First-principles data

r2SCAN meta-GGA gives ThRh2Cd (P4/mmm, no. 123) a volume of 19.0 Å³ per atom.

r2SCAN meta-GGA gives Mg5Ni6Si (Immm, no. 71) a volume of 13.2 Å³ per atom.

r²SCAN+rVV10 predicts that C30H28S2 (P-1) has a volume of 9.5 Å³ per atom. Experiment gives it a volume of 9.23 Å³/atom (123 K, diffraction).

r2SCAN meta-GGA gives YNi3P2 (C2/m) a volume of 13.3 Å³ per atom.